Computed values

1. RbKGeSeS2 in C2/m, #12: r2SCAN+rVV10 volume 29.6 Å³ per atom
2. TaNb3Ni2 in Fmm2, #42: r²SCAN volume 15.6 Å³ per atom
3. CsCO2N6 in P2_1/c, #14: r²SCAN volume 15.7 Å³ per atom [measured: volume = 15.32 Å³/atom (173 K, diffraction)]
4. La3Ti4O12 in Amm2, #38: r2SCAN+U volume 12.4 Å³ per atom
5. InTiSbO6 in P-31c, #163: r²SCAN volume 11.7 Å³ per atom
6. RhPdZnGa in P4mm, #99: r²SCAN volume 13.8 Å³ per atom
7. RbCaAlS3 in Cmcm, #63: r2SCAN+rVV10 volume 26.4 Å³ per atom
8. PdF2 in P21/c: r2SCAN+rVV10 volume 13.4 Å³ per atom [measured: PdF2 (P42/mnm): volume = 13.87 Å³/atom (diffraction)]
9. Ti3PdN in I4/mcm, #140: r²SCAN volume 13.7 Å³ per atom
10. In2ZrBr2Cl4 in C2/m, #12: r2SCAN+rVV10 volume 28.8 Å³ per atom
11. Cu3Se2 in R32, #155: r²SCAN volume 16.8 Å³ per atom [measured: Cu3Se2 (P-421m): volume = 17.54 Å³/atom (diffraction)]
12. ZrSnGe2O7 in C2, #5: r²SCAN volume 13.7 Å³ per atom